First-principles data

According to DFT-PBE, rhombohedral VAlC2 (R3m, no. 160) has a calculated band gap of 0.84 eV.
At the DFT-r2SCAN level, Zr substituting for Nb in HfNbC2 (R-3m) (1 in 7) shows a DOS near EF (about ±0.4 eV) of 0.273 states/eV per atom.
According to DFT-HSE06, the (110) surface of tetragonal Ba2S3 (I4_1md, no. 109) (d_slab = 8.6 Å) has a calculated band gap of 3.11 eV.
According to PET-MAD-S 1.6 (machine-learned potential), substitutional Hf on the Ca site (next to 1 Bi, 8 Ca and 4 In) in tetragonal BiInCa4 (P4mm, no. 99) (1 out of 16) has a ΔE_sub of 2.22 eV.
According to DFT-HSE06, the (100) surface of monoclinic ZrSe2 (P2_1/c, no. 14) (d_slab = 6.4 Å) has a calculated band gap of 0.47 eV. Experiment gives bulk ZrSe2 (P-3m1) a band gap of 1.12 eV (single crystal, optical absorption).
At the DFT-PBE level, the (100) surface of rutile-type ZrO2 (d_slab = 12.3 Å) shows a calculated Eg^dir of 3.672 eV. Experimentally, bulk ZrO2 (monoclinic, P21/c) has a smallest direct gap of 5.3 eV (electron energy loss spectroscopy).
At the DFT-PBEsol level, Ag2Cu2Al (R3m) shows a unit-cell edge length a of 2.780 Å, a c of 32.26 Å, a crystal density of 8.534 g/cm3, a mean nearest-neighbour distance of 2.606 Å and a minimum atomic pair distance r_min of 2.507 Å.
According to DFT (LDA), rhombohedral AlGaSb2 (R3m, no. 160) has a ΔEf of -0.13 eV per atom.
At the HSE06@PBE level, a free-standing 2D crystal of monoclinic Sn2GeS2Se4 (Cm, no. 8) (layer count 2) shows a calculated Eg^dir of 0.877 eV.
At the DFT-PBEsol level, tetragonal Fe2BaPAs (I4mm, no. 107) shows a DOS near EF (about ±0.2 eV) of 0.578 states/eV per atom.
According to DFT-PBEsol, a neutral interstitial O atom in monoclinic Ag4KCsCl4IBr (Pm, no. 6) (24-atom supercell, referenced to the pure elements) has an E_form of 0.81 eV.
At the DFT-PBEsol level, Al5As4Sb (I-4m2) shows a unit-cell edge length a of 4.091 Å and a c of 28.82 Å.